DFT results

crystal & space group & case & lab value & functional & remark & result \\
\hline
Co4Ga3Pb & P4/mmm & - & - & r2SCAN meta-GGA & doubtful & volume 13.1 Å³ per atom \\
AlTeF & P-1 & - & - & rev-vdW-DF2 & - & volume 22.8 Å³ per atom \\
Hf3TiCu2 & Amm2 & - & - & HSE06 hybrid DFT & - & calculated band gap 0.00 eV \\
orthorhombic lanthanum indium mercury telluride (LaInHgTe3) & Cmcm & - & - & r2SCAN meta-GGA & - & formation energy -0.89 eV per atom \\
tetragonal Ti3Pb intermetallic & I4/mmm & - & - & RPA@r2SCAN & - & formation energy -0.11 eV per atom \\
rhombohedral magnesium bismuth fluoride (MgBiF6) & R-3m & at p = 8 GPa & - & OFR2 & - & calculated band gap 0.00 eV \\
CH6F6N3As & R-3m & at 1.5 GPa & - & r2SCAN+D3(BJ) & - & lattice constant a 8.212 Å; lattice constant c 15.36 Å; density 2.766 g/cm³; change in volume -6.586 % \\
tetragonal ordered BeS0.5Te0.5 & I-42d & - & - & DFT-LDA & doubtful & electron effective mass 0.34 electron masses \\
rhombohedral chromium aluminum carbide (Cr2AlC) & R3m & - & Cr2AlC (P63/mmc): shear modulus 116 GPa (sample of density 5.1 g/cm3), Young's modulus 288 GPa (sample of density 5.1 g/cm3) & r2SCAN meta-GGA & - & density of states within about 0.2 eV of the Fermi level 0.756 states/eV per atom; mean Fermi velocity 2.753 10⁵ m/s; shear modulus (Hill average) 146.3 GPa; Young's modulus (Hill average) 354.1 GPa; elastic constant C11 402.8 GPa; elastic constant C12 93.02 GPa \\
trigonal rubidium manganese vanadium fluoride (RbMnVF6) & P312 & - & - & DFT (PBEsol) & - & volume 17.2 Å³ per atom \\
rhombohedral Sc3Fe2Co6Ni intermetallic & R-3m & - & - & DFT (PBEsol) & - & formation energy -0.26 eV per atom \\
beta-InSe & - & shear strain of +1.2% between the [1-100] and [11-20] directions & unstrained InSe (P63/mmc): band gap 1.28 eV & TM & - & calculated band gap 0.75 eV \\
orthorhombic Lu9ZnGa2 intermetallic & Cmmm & - & - & WC & - & calculated band gap 0.00 eV \\
CuSiPS & R3m & - & - & MACE-MPA-0+D3(BJ) (machine-learned potential) & - & formation energy -0.38 eV per atom \\
Mo3Sb7 & Im-3m & +2% uniaxial strain along [001] & - & r2SCAN meta-GGA & - & density 8.451 g/cm³; mean distance to the nearest neighbour 2.816 Å; shortest distance from Mo to its first shell of neighbours 2.806 Å; longest distance from Mo to its first shell of neighbours 3.132 Å; mean transverse strain -0.660 % \\
monoclinic lithium vanadium oxide (Li3VO4) & P2/c & -3% strain applied along the [010] axis & - & HSE06+BSE & - & binding energy of the lowest direct exciton 1.145 eV; energy of the lowest bright exciton 2.748 eV; refractive index at 589 nm with excitons 2.299 \\